First-principles data

According to PBEsol, a neutral fluorine vacancy (3-fold site) in Ba1 F5 La1 (C2/c) (28-atom host supercell, chemical potentials taken from the elemental phases) has an energy of formation of 6.36 eV.

At the HSE06 level, a neutral lanthanum vacancy in As4 La2 Ni3 Pd1 (P$\bar{4}$m2) (supercell of 30 atoms) shows a density of states N(E) averaged over approximately E$_F$ ± 0.4 eV of 0.411 states/eV per atom.

At the N12 level, a Hf2 La2 O5 Se2(1 0 1) slab (I4/mmm) (8.0 Å thick) shows a calculated band gap E$_g$ of 1.53 eV.

In experiments on Cu1 Si1 Y1 (P63/mmc), the volume is 18.49 Å³/atom (diffraction). At the PET-OMat-S (machine-learned potential) level, Cu1 Si1 Y1 (P$\bar{6}$m2) shows a mean atomic volume of 18.9 Å³ per atom.

At the PBEsol level, the (100) surface of Ti2Te (I4/mmm) (8.7 Å film) shows a surface energy of 1.55 J/m2.

At the r2SCAN level, a Fe5 Ni2 Pd1 Pt2(1 1 0) slab (P4/mmm) (3.7 Å thick) shows a work function Φ of 4.78 eV.

According to r²SCAN+rVV10, substitutional ruthenium on the iron site in Fe2 Hf1 O9 Sr3 (P$\bar{3}$m1) (1/6 substitution) has a net spin magnetization integrated over the cell of 24 μB.

At the SOGGA level, Ga2 La3 Rh4 (C2/m) (remark: doubtful: it includes the strain energy of another functional's geometry) shows a formation enthalpy of -0.70 eV per atom.